DFT results

| Formula | Space group | Case | Method | Result | experiment |
|---|---|---|---|---|---|
| Ca4InSnN2 | Amm2 | - | r²SCAN | ε2 at 3 eV excluding the intraband (Drude) term 11; ε2 at 5 eV excluding the intraband (Drude) term 4.8 | - |
| NaCaPaO4 | Imma | - | r2SCAN shifted to the HSE06 gap | n(0) 1.76; ε_inf 3.11; refractive index at a wavelength of 589 nm 1.79; Δn (long-wavelength limit) 0.121; optical anisotropy Δn (589 nm) 0.128; Abbe number Vd 43 | - |
| BaAg2SbAs | P4/nmm | - | r2SCAN+rVV10 | ε2 at 0.5 eV excluding the intraband (Drude) term 44; ε2 at 0.75 eV excluding the intraband (Drude) term 33; ε2 at 1 eV excluding the intraband (Drude) term 15; ε2 at 1.25 eV excluding the intraband (Drude) term 6.9; ε2 at 1.5 eV excluding the intraband (Drude) term 5.5; ε2 at 2 eV excluding the intraband (Drude) term 4.7 | - |
| NbV7Mo4 | P-1 | - | r²SCAN | E_f -0.06 eV atom⁻¹ | - |
| Rh8Zn | I4/mmm | - | r²SCAN | magnetic moment 0.40 μB per atom | - |
| ScZr6N8 | Fm-3m | - | r²SCAN | plasma frequency 5.39 eV; Fermi-surface rms average of vF 9.47 ×10⁵ m/s; resistivity–mean free path product (ρλ) 16.4 ×10⁻¹⁶ Ω m² | - |
| holmium oxide | C2/m | - | r²SCAN | volume 13.4 Å³ per atom | Ho2O3 (Ia-3): volume 14.80 Å³/atom (diffraction) |
| Rb3SiTe3 | C2/m | - | r2SCAN+rVV10 | DOS effective mass md* of the conduction band 0.94 m0; electron effective density of states (Nc) at 300 K 2.3e+19 cm⁻³; splitting between the lowest and second-lowest conduction bands 0.57 eV; effective hole mass 1.1 m0; mdh* 1.1 m0; Nv at 300 K 2.9e+19 cm⁻³ | - |
| Na2CePmS4 | P2/m | - | r²SCAN | Pm–S nearest-neighbor distance 2.83 Å; Ce–S nearest-neighbor distance 2.86 Å; Na–S nearest-neighbor distance 2.95 Å | - |
| SrPb2NpO8 | Cmmm | - | r²SCAN | E_f -2.01 eV atom⁻¹ | - |
| CoRh4Ir4 | I4/mmm | Mössbauer signal from 193Ir nuclei | r²SCAN | Ir IS vs. Ir metal 0.60 mm/s | - |
| LiNi2Br6 | C2/m | - | r2SCAN+U+rVV10 | volume 23.4 Å³ per atom | - |